{"formula": "Fd-3m MgCu2(111) on R3m KNO3(11-20)", "xc": "r2SCAN+rVV10 with HSE06 band edges", "remark": "this method failed a lab check: a barrier's change between two metals on one substrate", "ΦBn [eV]": 0.55, "ΦBp [eV]": 4.51}
{"formula": "neodymium monotelluride (100)/indium arsenide (110) Schottky contact", "xc": "r2SCAN+rVV10 with HSE06 band edges", "remark": "this method failed a lab check: a barrier's change between two metals on one substrate; 4f levels left out", "ΦBn [eV]": -0.63, "ΦBp [eV]": 0.92}
{"formula": "ScPtSb(110) on top of tetragonal germanium dioxide (110)", "xc": "r2SCAN+rVV10 with HSE06 band edges", "VBM of the film relative to the substrate [eV]": 3.93, "CBM of the film relative to the substrate [eV]": 0.96}
{"formula": "silicon(100)–europium disilicide interface, with Sn segregated at the interface", "xc": "r²SCAN", "interface energy E_int [J/m2]": 1.14}
{"formula": "InGaP2(100) [zincblende (110)] on top of BaZrN2(001)", "xc": "r2SCAN+rVV10 with HSE06 band edges", "VBM of the film relative to the substrate [eV]": -0.66, "CBM of the film relative to the substrate [eV]": -0.86}
{"formula": "germanium(111)–dinickel phosphide interface", "xc": "r²SCAN", "interface energy E_int [J/m2]": 0.73}
{"formula": "Fd-3m C(110) on Cc Cu2GeS3(010)", "xc": "r2SCAN+rVV10", "smallest cross-interface atomic separation [Å]": 1.83}
{"formula": "WS2 on SbI3", "xc": "r2SCAN+rVV10 with HSE06 band edges", "remark": "this method failed a lab check: barrier for holes", "VBM of the bottom layer relative to the top layer [eV]": -0.603}
{"formula": "gallium nitride (0001)–vanadium disilicide interface", "xc": "r²SCAN", "interface energy E_int [J/m2]": 2.41}
{"formula": "diamond(100)–Yb3Ge5 interface", "xc": "r2SCAN with HSE06 band edges", "remark": "this method failed its lab check", "ΦBn [eV]": 4.34, "ΦBp [eV]": 0.96}
{"formula": "P-6m2 WC(10-10) on Fd-3m MgSc2S4(100)", "xc": "r2SCAN+rVV10", "remark": "this method failed a lab check: work of separation", "interfacial work of separation [J/m2]": 1.07}
{"formula": "amorphous SiO2/largely crystalline HfO2 with an oxide layer of 75% Dy and 25% Na", "xc": "r²SCAN", "remark": "a learned potential made the glass", "shift in threshold voltage [V]": -0.840, "increase in stack thickness [Å]": 2.263, "E_form per cation w.r.t. crystalline oxide [eV]": -0.407}
{"formula": "hexagonal boron nitride (0001)/platinum dioxide (010) interface", "xc": "r2SCAN+rVV10", "interfacial work of separation [J/m2]": 0.34, "smallest cross-interface atomic separation [Å]": 2.69, "interfacial dipole shift [eV]": -1.19}
{"formula": "silver(111)–aluminum nitride (10−10) interface", "xc": "r2SCAN+rVV10", "film–substrate separation [Å]": 2.26}
{"formula": "CdSe/CdSe0.8125Te0.1875 on GaSb(001)", "xc": "HSE06+SOC", "CBM of the second layer relative to the first layer [eV]": 0.086, "VBM of the first layer relative to the second layer [eV]": -0.286, "theoretical Eg(first layer) [eV]": 1.388, "theoretical Eg(second layer) [eV]": 1.189}
{"formula": "MgO", "sg": "Fm-3m", "xc": "HSE06", "theoretical Eg [eV]": 6.69, "experiment": "band gap 7.8 eV"}
{"formula": "Cu(111) on KBr(001) (rock salt structure)", "xc": "r2SCAN+rVV10 with HSE06 band edges", "ΦBn [eV]": 2.36}
{"formula": "SnTi on amorphous HfSiO4", "xc": "r²SCAN", "remark": "a learned potential made the glass; this method failed a lab check: effective work function on HfO₂", "effective workfunction Φ_eff [eV]": 4.145}
{"formula": "P4/nmm ZrSiSe(001) on I23 Bi12SiO20(100)", "xc": "r2SCAN+rVV10", "smallest cross-interface atomic separation [Å]": 2.23, "interfacial dipole shift [eV]": 0.70}
{"formula": "InGaP2(110)–V3B2 interface", "xc": "r2SCAN with HSE06 band edges", "remark": "this method failed its lab check", "ΦBn [eV]": 0.75, "ΦBp [eV]": 0.99}
{"formula": "a-HfSiO4/BePt interface", "xc": "r²SCAN", "remark": "a learned potential made the glass; this method failed a lab check: effective work function on HfO₂", "effective workfunction Φ_eff [eV]": 4.488}
{"formula": "silver(111)–α-silicon nitride-structured silicon nitride (0001) interface", "xc": "r2SCAN+rVV10", "remark": "this method failed its lab check", "interfacial work of separation [J/m2]": 0.97, "work of adhesion Wad (at most 2γ_metal) [J/m2]": 0.97, "contact angle θ [degrees]": 103}
{"formula": "TaNi3(001)/hexagonal boron nitride (0001) Schottky contact", "xc": "r2SCAN+rVV10 with HSE06 band edges", "remark": "this method failed a lab check: a barrier's change between two metals on one substrate", "ΦBn [eV]": 2.64, "ΦBp [eV]": 2.88}
{"formula": "V8N(100)/Y3Ge5(001) interface", "xc": "r2SCAN+rVV10", "interfacial work of separation [J/m2]": 3.66, "smallest cross-interface atomic separation [Å]": 2.43, "contact potential difference [eV]": 0.51}